PBEsol run on PbMn2SeTe2 (Imm2) finished: volume = 32.5 Å³ per atom
LDA run on MgZnO2 (P3m1), -3% biaxial strain parallel to (0001) finished: volume = 11.1 Å³ per atom
vdW-DF-C09 run on IrO2 (P42/mnm), +1.5% biaxial strain parallel to (001) finished: volume = 10.8 Å³ per atom [observed: unstrained IrO2 (P42/mnm): volume 10.68 Å³/atom (diffraction)]
MACE-MPA-0 (machine-learned potential) run on ScV (R-3m) finished: volume = 18.4 Å³ per atom
PET-OMat-S (machine-learned potential) run on Ge2SbAuTe5 (P3m1), +2% biaxial strain parallel to (0001) finished: volume = 28.5 Å³ per atom
PBEsol run on La2Ni2GaAs (Imm2), +1.5% biaxial strain parallel to (001) finished: volume = 20.6 Å³ per atom
PET-MAD-S 1.6+D3(BJ) (machine-learned potential) run on InSb finished: volume = 34.4 Å³ per atom [observed: volume 34.12 Å³/atom (diffraction)]
PBEsol run on SrTiO3 (R3m) finished: volume = 11.8 Å³ per atom [observed: SrTiO3 (Pm-3m): volume 11.91 Å³/atom (diffraction)]
GFN1-xTB (tight binding) run on SnSi2 (I-4m2) finished: volume = 25.1 Å³ per atom
PBE run on SrCaCo4As4 (C2/m) finished: volume = 17.8 Å³ per atom
PBEsol run on BeSiN2 (P-6m2) finished: volume = 9.4 Å³ per atom [observed: BeSiN2 (Pna21): volume 8.36 Å³/atom (diffraction)]
PET-OMAD-S (machine-learned potential) run on BaCaTi2O6 (Amm2), +2% biaxial strain in the (001) plane finished: volume = 12.4 Å³ per atom
LDA+U run on BaPbTi2O6 (P4/mmm) finished: volume = 12.3 Å³ per atom
MACE-MPA-0 (machine-learned potential) run on HfZr4O10 (R-3m) finished: volume = 11.3 Å³ per atom
PBEsol run on GeSi3O8 (P3) finished: volume = 16.3 Å³ per atom
MACE-MPA-0 (machine-learned potential) run on breathing pyrochlore CuInCr4S8 finished: volume = 18.6 Å³ per atom